Simulation summary

rubidium aluminate in Fd3̄m by PET-OMat-S (machine-learned potential) => cell volume per atom 17 Å3/atom [experimental value: volume 15.47 Å³/atom (diffraction)]
ZnSnO₂ in Pmma by rVV10 => cell volume per atom 18 Å3/atom
Li2Br3 in R-3c, at 2 GPa by DFT-PBE => cell volume per atom 22 Å3/atom
ordered Cd₀.₅Hg₀.₅Te in P3m1, -3% uniaxial strain along [11-20] by DFT-PBEsol => cell volume per atom 34 Å3/atom
Mg6Zn2CN in P4/mmm by PET-OMat-S (machine-learned potential) => cell volume per atom 16 Å3/atom
ordered Zr₁.₅Ti₀.₅N in Pm, +2.4% biaxial strain in the (010) plane by DFT-PBEsol => cell volume per atom 15 Å3/atom
GeSiN2O in Cm, -1% uniaxial strain along [100] by PET-MAD-S 1.6 (machine-learned potential) => cell volume per atom 13 Å3/atom
ordered Cd₀.₅Zn₀.₅O in P3m1 by DFT-PBEsol => cell volume per atom 14 Å3/atom
GaInPAs in P3m1, +1% biaxial strain in the (0001) plane by DFT-PBE => cell volume per atom 26 Å3/atom
KO₄Cl in F4̄3m, at 1.5 GPa by DFT-PBE => cell volume per atom 17 Å3/atom [experimental value: KO4Cl (F-43m) at ambient pressure: volume 17.37 Å³/atom (diffraction)]
ordered Ga₀.₆₂₅Al₀.₃₇₅N in Cm, +1.5% uniaxial strain along [001] by DFT-PBEsol => cell volume per atom 11 Å3/atom
Sn₃S₅Se in P3m1, at 1.5 GPa by DFT (LDA) => cell volume per atom 21 Å3/atom
ZrHfGe₂O₈ in C222 by DFT-r2SCAN => cell volume per atom 12 Å3/atom
SnC3O8 in C2 by DFT-r2SCAN => cell volume per atom 9 Å3/atom
Zr₂HfGeO₈ in Amm2 by DFT-PBEsol => cell volume per atom 11 Å3/atom
CuPt in P4/mmm, at 9 GPa by WC => cell volume per atom 13 Å3/atom
ordered Cd₀.₅Zn₀.₅Te in P3m1, +1% biaxial strain in the (0001) plane by DFT-r2SCAN => cell volume per atom 32 Å3/atom
rock-salt cesium chloride, at 6 GPa by DFT-PBE => cell volume per atom 34 Å3/atom [experimental value: CsCl (Fm-3m) at ambient pressure: volume 43.24 Å³/atom (diffraction)]
ordered Mg₀.₅Hg₀.₅O in P3m1 by MACE-MPA-0 (machine-learned potential) => cell volume per atom 15 Å3/atom
SnHgS2 in P4/mmm by MACE-MPA-0 (machine-learned potential) => cell volume per atom 23 Å3/atom
ReCrS₆ in P4/m by DFT-PBEsol => cell volume per atom 19 Å3/atom
SnHfS₄ in P3̄m1 by r2SCAN+D3(BJ) => cell volume per atom 23 Å3/atom
ordered Sn₀.₁₂₅Si₀.₈₇₅ in R3 by DFT-PBEsol => cell volume per atom 19 Å3/atom
WMo3N4 in P-3m1, -1.5% uniaxial strain along [0001] by PET-MAD-S 1.6 (machine-learned potential) => cell volume per atom 10 Å3/atom
Zn₂NaGe₂ in I4/mmm, +1% uniaxial strain along [001] by PBE+D3(BJ) => cell volume per atom 19 Å3/atom
WNb₃O₈ in Immm, -1% uniaxial strain along [010] by DFT-PBEsol => cell volume per atom 11 Å3/atom
Y2Si2O7 in P21/m, +1% uniaxial strain along [100] by DFT-PBEsol => cell volume per atom 13 Å3/atom [experimental value: unstrained Y2Si2O7 (P21/m): volume 12.79 Å³/atom (diffraction)]
Nb₅HfN₆ in C2/m, -3.6% uniaxial strain along [100] by DFT (LDA) => cell volume per atom 10 Å3/atom
ordered In₀.₇₅Ga₀.₂₅Se in P3m1, +1% uniaxial strain along [11-20] by PBE+D3(BJ) => cell volume per atom 28 Å3/atom
B₄N₃P in P6̄m2 by PET-MAD-S 1.6+D3(BJ) (machine-learned potential) => cell volume per atom 11 Å3/atom
Ga₅CoHf in P4/mmm, +0.5% biaxial strain in the (001) plane by DFT-PBE => cell volume per atom 16 Å3/atom
1:2 ordered perovskite barium magnesium niobate, -3.6% uniaxial strain along [0001] by DFT-PBEsol => cell volume per atom 13 Å3/atom [experimental value: unstrained Ba3MgNb2O9 (P-3m1): volume 13.65 Å³/atom (diffraction)]